Calculated properties

Task: estimate the HISS result for the (100) surface of SrGeOSe2 [P212121] (9.3 Å film).
Answer: calculated E_g (direct) 3.212 eV
Experimentally, bulk SrGeOSe2 (P212121) has a band gap of 3.16 eV (UV-vis diffuse reflectance).

Q: What does r2SCAN+D3(BJ) give for a neutral Ta vacancy in Ta2Sn3Se10 [P-1] (30-atom cell, from the pure elements)?
A: The defect formation enthalpy ΔH_f is 3.90 eV.

Task: estimate the DFT (r2SCAN) result for the (110) facet of SnRh₈ [I4/mmm] (11.5 Å film).
Answer: ⟨d_NN⟩ 2.647 Å, film thickness (nucleus to nucleus) 9.559 Å and shortest interatomic distance 2.611 Å

Task: estimate the DFT-PBEsol result for Sr2Ni2Sn2N [C2/m].
Answer: formation energy from the elements -0.57 eV per atom

Q: What does DFT (r2SCAN) give for a neutral As-on-Ni antisite in Zr3Ni4Sb2As2 [Fmm2] (33-atom cell)?
A: The calculated energy separation between the highest filled and lowest empty states is 0.000 eV.

Q: What does hybrid DFT (HSE06) give for silver on the palladium site in Bi₂PdSrO₆ [R3] (1 in 4)?
A: The calculated maximum bandgap in the neighbourhood of the Fermi energy is 0.668 eV.

Q: What does HISS give for the (0001) facet of Mo₂Ta₅ [R-3m] (6.5 Å film)?
A: The WF is 3.59 eV.

Q: What does DD-r2SCANH give for Bi substituting for La in La2SnI2 [R-3m] (1 in 14)?
A: The calculated maximum bandgap in the neighbourhood of the Fermi energy is 0.874 eV and the calculated energy separation between the highest filled and lowest empty states is 0.874 eV.

Task: estimate the PET-OMat-S (machine-learned potential) result for In₂AgNaTe₄ [I-42m].
Answer: B_0 28 GPa

Q: What does r2SCAN+SOC give for Rh₂PtS₄ [I4₁/amd]?
A: The DOS within ~0.4 eV of E_F is 0.509 states/eV per atom.

Task: estimate the DFT (r2SCAN) result for Ti4Nb3 [I4/mmm].
Answer: average volume per atom 17.5 Å³/atom

Task: estimate the r2SCAN+SOC result for a neutral Ga vacancy (4-fold site) in ScPt2Ga7 [I4/mmm] (30-atom cell, from the pure elements) (remark: doubtful: it includes the strain energy of another functional's geometry).
Answer: defect formation enthalpy ΔH_f 1.16 eV